Relaxed structures from a DFT study of interstitial Fe in AlN (P63mc)

They can include metastable forms, forms that only their symmetry keeps from distorting, and reference structures, such as a clean host or a free molecule. Many lattices were held, and may come from another functional.

A supercell with the defect (36 Al, 1 Fe and 36 N atoms, charge +3, net moment 1 μB), relaxed in r2SCAN:
73
Lattice="9.3154 0 0 4.6577 8.0673 0 0 0 9.952" pbc="T T T"
Al 3.105 1.798 0.006
Al 4.64 4.492 0.041
Al 10.886 4.492 0.042
Al 6.206 7.169 0.006
Al 9.32 7.169 0.006
Al 12.421 7.151 0.041
Fe 7.763 2.689 0.812
N 6.28 1.832 1.85
N 9.242 1.832 1.85
N 7.76 4.397 1.85
N 3.103 1.797 1.898
N 4.645 4.486 1.922
N 10.876 4.486 1.922
N 6.203 7.166 1.898
N 9.318 7.166 1.898
N 12.418 7.157 1.922
Al 1.566 0.889 2.492
Al 4.644 0.889 2.492
Al 3.105 3.593 2.524
Al 4.651 6.271 2.524
Al 7.763 6.29 2.491
Al 10.874 6.271 2.524
Al 7.763 0.811 2.587
Al 6.136 3.628 2.587
Al 9.389 3.628 2.587
N 1.538 0.908 4.369
N 4.677 0.908 4.369
N 7.765 0.898 4.44
N 3.108 3.598 4.411
N 6.212 3.588 4.44
N 9.318 3.588 4.44
N 4.651 6.272 4.411
N 7.765 6.257 4.369
N 10.879 6.272 4.411
Al 3.105 1.804 4.959
Al 6.206 1.79 5.018
Al 9.32 1.79 5.018
Al 4.646 4.489 5.024
Al 7.763 4.487 5.018
Al 10.88 4.489 5.024
Al 6.201 7.166 4.959
Al 9.325 7.166 4.959
Al 12.421 7.158 5.024
N 3.103 1.799 6.848
N 6.201 7.165 6.848
N 9.32 7.165 6.848
N 6.201 1.787 6.929
N 9.32 1.787 6.929
N 4.663 4.475 6.93
N 7.761 4.488 6.929
N 10.858 4.475 6.93
N 12.418 7.178 6.93
Al 1.589 0.876 7.409
Al 4.622 0.876 7.409
Al 7.763 6.316 7.409
Al 7.763 0.901 7.457
Al 3.105 3.578 7.48
Al 6.215 3.583 7.457
Al 9.311 3.583 7.457
Al 4.664 6.278 7.48
Al 10.862 6.278 7.48
N 1.643 0.848 9.311
N 4.572 0.848 9.311
N 7.765 6.379 9.311
N 7.765 0.97 9.447
N 3.108 3.582 9.385
N 6.274 3.552 9.447
N 9.256 3.552 9.447
N 4.665 6.28 9.385
N 10.865 6.28 9.385
Al 6.035 1.691 9.8
Al 9.491 1.691 9.8
Al 7.763 4.685 9.8

A supercell with the defect (96 Al, 1 Fe and 96 N atoms, charge +3, net moment 1 μB), relaxed in r2SCAN:
193
Lattice="12.4205 0 0 6.2102 10.7565 0 0 0 14.928" pbc="T T T"
Al 3.149 1.793 0.001
Al 6.166 1.793 0.001
Al 4.658 4.487 0.005
Al 7.739 4.496 0.034
Al 13.997 4.496 0.034
Al 6.206 7.168 0.005
Al 9.293 7.209 0.002
Al 12.443 7.209 0.001
Al 15.53 7.168 0.005
Al 7.785 9.821 0.002
Al 13.951 9.821 0.001
Al 17.078 9.832 0.034
Fe 10.868 2.689 0.785
N 9.387 1.834 1.833
N 12.348 1.835 1.834
N 10.868 4.398 1.834
N 3.094 1.797 1.896
N 6.22 1.797 1.896
N 4.657 4.482 1.901
N 7.748 4.49 1.915
N 13.987 4.49 1.916
N 6.21 7.171 1.901
N 9.316 7.16 1.896
N 12.419 7.159 1.896
N 15.525 7.171 1.901
N 17.078 9.843 1.915
N 7.754 9.866 1.896
N 10.868 9.86 1.896
N 13.982 9.866 1.896
Al 1.574 0.884 2.495
Al 4.658 0.891 2.501
Al 7.742 0.884 2.495
Al 3.123 3.589 2.512
Al 6.193 3.589 2.512
Al 4.658 6.275 2.504
Al 7.751 6.288 2.512
Al 10.868 6.299 2.495
Al 13.985 6.288 2.512
Al 6.216 8.947 2.512
Al 15.52 8.947 2.512
Al 9.32 8.966 2.501
Al 12.416 8.967 2.501
Al 10.868 0.809 2.573
Al 9.239 3.63 2.573
Al 12.497 3.63 2.573
N 1.533 0.908 4.373
N 4.658 0.9 4.389
N 7.783 0.908 4.373
N 10.868 0.898 4.419
N 3.104 3.587 4.399
N 6.212 3.587 4.399
N 9.317 3.585 4.419
N 12.42 3.585 4.418
N 4.658 6.275 4.396
N 7.763 6.273 4.399
N 10.868 6.252 4.373
N 13.974 6.273 4.399
N 6.209 8.965 4.399
N 9.314 8.963 4.389
N 12.423 8.963 4.389
N 15.528 8.965 4.399
Al 3.105 1.796 4.991
Al 6.21 1.796 4.991
Al 9.314 1.792 5.029
Al 12.422 1.792 5.029
Al 4.658 4.485 4.999
Al 7.749 4.49 5.017
Al 10.868 4.483 5.029
Al 13.987 4.49 5.017
Al 6.207 7.169 4.999
Al 9.313 7.169 4.991
Al 12.423 7.169 4.991
Al 15.529 7.169 4.999
Al 17.078 9.844 5.017
Al 7.76 9.859 4.991
Al 10.868 9.86 4.985
Al 13.976 9.858 4.991
N 3.099 1.792 6.884
N 6.215 1.792 6.884
N 9.317 1.794 6.911
N 12.418 1.794 6.911
N 4.657 4.481 6.891
N 7.766 4.48 6.902
N 10.868 4.479 6.911
N 13.969 4.479 6.902
N 6.21 7.171 6.891
N 9.318 7.166 6.884
N 12.417 7.166 6.884
N 15.525 7.171 6.891
N 7.76 9.865 6.884
N 10.868 9.86 6.874
N 13.975 9.865 6.884
N 17.078 9.863 6.902
Al 1.556 0.894 7.489
Al 4.658 0.894 7.465
Al 7.759 0.894 7.489
Al 10.868 0.893 7.504
Al 3.107 3.586 7.482
Al 6.208 3.586 7.482
Al 9.313 3.587 7.504
Al 12.423 3.587 7.504
Al 4.658 6.275 7.483
Al 7.761 6.276 7.482
Al 10.868 6.279 7.489
Al 13.975 6.276 7.482
Al 6.211 8.962 7.482
Al 9.318 8.965 7.465
Al 12.418 8.965 7.465
Al 15.525 8.961 7.482
N 1.553 0.897 9.39
N 4.658 0.896 9.36
N 7.763 0.897 9.39
N 10.868 0.899 9.411
N 3.104 3.59 9.381
N 6.212 3.59 9.381
N 9.318 3.585 9.411
N 12.419 3.585 9.411
N 4.658 6.275 9.381
N 7.761 6.272 9.381
N 10.868 6.275 9.39
N 13.976 6.272 9.381
N 6.207 8.963 9.381
N 9.317 8.965 9.36
N 12.42 8.965 9.36
N 15.53 8.963 9.381
Al 3.116 1.796 9.946
Al 6.199 1.796 9.946
Al 9.307 7.179 9.946
Al 12.429 7.179 9.946
Al 7.765 9.849 9.946
Al 13.971 9.849 9.946
Al 10.868 9.86 9.944
Al 9.308 1.789 9.969
Al 12.428 1.788 9.969
Al 4.658 4.485 9.962
Al 7.757 4.485 9.968
Al 10.868 4.49 9.969
Al 13.979 4.485 9.968
Al 6.207 7.169 9.963
Al 15.528 7.169 9.962
Al 17.078 9.854 9.968
N 3.118 1.8 11.844
N 6.196 1.8 11.843
N 9.302 7.179 11.844
N 12.433 7.179 11.844
N 7.763 9.844 11.844
N 13.972 9.844 11.843
N 10.868 9.86 11.849
N 9.303 1.785 11.907
N 12.432 1.785 11.907
N 4.657 4.483 11.867
N 7.771 4.476 11.89
N 10.867 4.496 11.907
N 13.964 4.476 11.889
N 6.208 7.17 11.867
N 15.526 7.17 11.867
N 17.078 9.87 11.89
Al 1.603 0.867 12.382
Al 4.658 0.893 12.428
Al 7.713 0.867 12.381
Al 10.868 0.899 12.415
Al 3.112 3.584 12.441
Al 6.204 3.584 12.441
Al 9.317 3.584 12.415
Al 12.419 3.584 12.415
Al 4.658 6.275 12.445
Al 7.761 6.281 12.441
Al 10.868 6.333 12.382
Al 13.975 6.281 12.441
Al 6.215 8.959 12.441
Al 9.318 8.965 12.428
Al 12.418 8.965 12.428
Al 15.521 8.959 12.441
N 1.664 0.832 14.289
N 7.652 0.832 14.288
N 4.658 0.891 14.333
N 3.094 3.58 14.348
N 6.222 3.58 14.348
N 4.658 6.275 14.348
N 7.774 6.268 14.349
N 13.963 6.268 14.349
N 10.868 6.404 14.289
N 6.21 8.977 14.349
N 9.321 8.967 14.333
N 12.416 8.967 14.333
N 15.527 8.977 14.348
N 10.868 0.97 14.414
N 9.379 3.549 14.414
N 12.358 3.55 14.414
Al 9.124 1.682 14.769
Al 12.612 1.682 14.768
Al 10.868 4.703 14.767
Al 10.868 9.86 14.924

A supercell with the defect (36 Al, 1 Fe and 36 N atoms, charge +3, net moment 1 μB), relaxed in HSE06 with r2SCAN's correction to the forces for the k-mesh:
73
Lattice="9.3133 0 0 4.6567 8.0656 0 0 0 9.9491" pbc="T T T"
Al 3.105 1.798 0.006
Al 4.641 4.491 0.042
Al 10.882 4.49 0.043
Al 6.205 7.167 0.006
Al 9.318 7.167 0.006
Al 12.418 7.151 0.043
Fe 7.761 2.689 0.8
N 6.285 1.835 1.842
N 9.233 1.835 1.842
N 7.759 4.389 1.842
N 3.102 1.796 1.897
N 4.645 4.484 1.923
N 10.873 4.484 1.923
N 6.201 7.164 1.897
N 9.316 7.164 1.897
N 12.415 7.156 1.923
Al 1.564 0.889 2.49
Al 4.645 0.889 2.49
Al 3.104 3.593 2.524
Al 4.649 6.269 2.524
Al 7.761 6.287 2.49
Al 10.872 6.269 2.524
Al 7.761 0.811 2.588
Al 6.135 3.627 2.588
Al 9.386 3.627 2.588
N 1.537 0.909 4.367
N 4.677 0.909 4.367
N 7.764 0.898 4.44
N 3.107 3.598 4.41
N 6.211 3.587 4.44
N 9.316 3.587 4.441
N 4.65 6.27 4.41
N 7.764 6.255 4.367
N 10.877 6.27 4.41
Al 3.105 1.803 4.956
Al 6.205 1.79 5.018
Al 9.318 1.79 5.018
Al 4.645 4.488 5.024
Al 7.761 4.486 5.018
Al 10.877 4.488 5.024
Al 6.2 7.164 4.956
Al 9.323 7.164 4.956
Al 12.418 7.156 5.024
N 3.102 1.799 6.844
N 6.199 7.163 6.844
N 9.319 7.163 6.844
N 6.199 1.786 6.93
N 9.318 1.786 6.93
N 4.662 4.474 6.93
N 7.759 4.487 6.93
N 10.855 4.474 6.93
N 12.415 7.176 6.93
Al 1.589 0.875 7.404
Al 4.619 0.875 7.404
Al 7.761 6.316 7.404
Al 7.761 0.902 7.457
Al 3.104 3.577 7.478
Al 6.214 3.582 7.457
Al 9.308 3.582 7.457
Al 4.663 6.277 7.478
Al 10.859 6.277 7.478
N 1.646 0.846 9.306
N 4.568 0.846 9.306
N 7.764 6.38 9.306
N 3.107 3.581 9.383
N 4.665 6.279 9.383
N 10.863 6.278 9.383
N 7.764 0.978 9.452
N 6.281 3.547 9.452
N 9.246 3.547 9.452
Al 6.027 1.687 9.796
Al 9.496 1.687 9.797
Al 7.761 4.692 9.797

A supercell with the defect (36 Al, 1 Fe and 36 N atoms, charge +3, net moment 1 μB), relaxed in PBEsol with r2SCAN's correction to the forces for the k-mesh:
73
Lattice="9.3391 0 0 4.6695 8.0879 0 0 0 9.9644" pbc="T T T"
Al 3.113 1.804 0.007
Al 4.654 4.503 0.04
Al 10.913 4.503 0.04
Al 6.22 7.186 0.007
Al 9.346 7.186 0.007
Al 12.453 7.171 0.04
Fe 7.783 2.697 0.81
N 9.261 1.838 1.85
N 7.779 4.404 1.85
N 3.11 1.802 1.902
N 6.297 1.837 1.851
N 4.656 4.497 1.925
N 10.904 4.497 1.925
N 6.218 7.184 1.902
N 9.342 7.183 1.902
N 12.45 7.175 1.925
Al 1.566 0.893 2.491
Al 4.659 0.892 2.491
Al 3.113 3.603 2.527
Al 4.662 6.286 2.527
Al 7.782 6.302 2.49
Al 10.903 6.286 2.527
Al 7.782 0.816 2.585
Al 6.154 3.635 2.585
Al 9.411 3.636 2.584
N 1.541 0.912 4.374
N 4.69 0.911 4.375
N 7.785 0.902 4.447
N 3.116 3.608 4.418
N 6.229 3.597 4.447
N 9.341 3.597 4.447
N 4.662 6.287 4.418
N 7.785 6.272 4.374
N 10.908 6.287 4.418
Al 3.113 1.809 4.961
Al 6.222 1.795 5.025
Al 9.343 1.795 5.025
Al 4.66 4.5 5.031
Al 7.783 4.498 5.025
Al 10.907 4.5 5.03
Al 6.217 7.184 4.961
Al 9.349 7.184 4.961
Al 12.453 7.178 5.031
N 3.11 1.804 6.854
N 6.216 1.791 6.941
N 9.344 1.791 6.942
N 4.676 4.486 6.942
N 7.78 4.499 6.942
N 10.885 4.486 6.942
N 6.215 7.182 6.854
N 9.344 7.182 6.854
N 12.449 7.197 6.943
Al 1.593 0.877 7.415
Al 4.633 0.877 7.415
Al 7.782 6.333 7.415
Al 7.782 0.905 7.471
Al 3.113 3.586 7.488
Al 6.232 3.591 7.471
Al 9.334 3.591 7.471
Al 4.676 6.294 7.488
Al 10.888 6.294 7.488
N 1.652 0.847 9.321
N 4.58 0.848 9.321
N 7.785 6.4 9.321
N 3.116 3.591 9.396
N 4.677 6.296 9.396
N 10.894 6.296 9.396
N 7.785 0.979 9.467
N 6.296 3.558 9.467
N 9.278 3.56 9.466
Al 6.048 1.695 9.817
Al 9.517 1.696 9.812
Al 7.784 4.698 9.811
